Simulation summary

Within DFT-r2SCAN, TaCr2AlC2 (P63/mmc) is found to have a volume of 12 Å³/atom.
BaGeBi2 (Cmcm) was studied in DFT-r2SCAN (remark: doubtful), where its density of states within about 0.2 eV of the Fermi level equals 0.355 states/eV per atom.
Within SevenNet-l3i5 (machine-learned potential), CuZnS2O8 (C2/m) (remark: without LO-TO splitting) is found to have a highest zone-center phonon of 1115 cm-1.
As measured, NaUO3 (Pnma) has an ordered moment of 0.2 μB (for U, low-temperature neutron powder diffraction). NaUO3 (Pm-3m) was studied in PBEsol+SOC, where its largest spin moment on one atom equals 0.824 μB and its largest orbital moment on one atom, in size equals 0.878 μB.
Within LDA (VWN), Li8Sn (I4/mmm) is found to have a density of states within about 0.2 eV of the Fermi level of 0.378 states/eV per atom.
Within DFT-r2SCAN, W2Ru4IrPt (C2) (ordered variant in Amm2) is found to have a volume of 14 Å³/atom.
Within rev-vdW-DF2, Pt5S8Se2 (P-3m1) (0.5 GPa) is found to have a volume of 18 Å³/atom.
Hg7S2Te5 (R3m) (1 GPa) was studied in DFT-r2SCAN, where its volume equals 32 Å³/atom.
Within DFT-HSE06, scrutinyite (PbO2) (-0.8% [100] uniaxial strain) is found to have a calculated smallest direct gap of 0.182 eV.
SrY3Mg4 (P4/mmm) was studied in DFT-r2SCAN, where its volume equals 30 Å³/atom.
Nb3Co2Rh (Cm) (3 GPa) was studied in DFT-r2SCAN, where its calculated band gap equals 0.0 eV.
Within DFT-r2SCAN, Na2Hg2GeSn (P-6m2) is found to have a density of states within about 0.2 eV of the Fermi level of 0.295 states/eV per atom.
Pd5PbGe (P4/mmm) was studied in DFT-PBEsol (remark: without LO-TO splitting), where its highest zone-center phonon equals 246 cm-1.
FeCo5Ga2 (I4/mmm) (+2% [100] uniaxial strain) was studied in DFT-PBEsol, where its lattice constant c equals 11.17 Å, its density equals 8.941 g/cm³, its mean distance to the nearest neighbour equals 2.428 Å, its shortest distance from Co to its first shell of neighbours equals 2.415 Å, its longest distance from Co to its first shell of neighbours equals 2.888 Å and its mean transverse strain equals -0.610 %.
Within rev-vdW-DF2, PtTeSe (P-3m1) is found to have a volume of 23 Å³/atom.
Ta8In (I4/mmm) was studied in PET-OMat-S (machine-learned potential), where its formation energy equals 0.0 eV/atom.
Mg3GaSn4 (Pmmm) was studied in rMS-RPBEl, where its density of states within about 0.2 eV of the Fermi level equals 0.432 states/eV per atom.
CaZrTi2O7 (C2) was studied in revTPSS, where its hole mass (harmonic mean over directions) equals 1.872 m_e.
In the lab, HfIr (phase not stated) shows a formation enthalpy of -196.1 kJ/mol (crystal structure not reported). B2 HfIr was studied in DFT-r2SCAN, where its formation energy equals -1.0 eV/atom.
Within DFT-PBEsol, Ge3Si3N8 (P-6) is found to have a bulk modulus of 210 GPa.
KAg2BiCl6 (R-3) was studied in DFT-PBEsol, where its formation energy equals -1.0 eV/atom.
Within DFT-PBEsol, Ba7Y3S2 (Cmmm) is found to have a lowest optical phonon at the zone centre (negative if imaginary) of 31.46 cm⁻¹.
AuRhGeS4 (Imma) was studied in DFT-HSE06, where its lattice constant a equals 7.151 Å, its lattice constant b equals 7.213 Å, its lattice constant c equals 9.964 Å, its density equals 6.471 g/cm³, its mean distance to the nearest neighbour equals 2.373 Å and its shortest distance from Au to its first shell of neighbours equals 2.414 Å.
Within DFT-r2SCAN, Zr3Ga5 (Pmmm) is found to have a density of states within about 0.2 eV of the Fermi level of 0.462 states/eV per atom.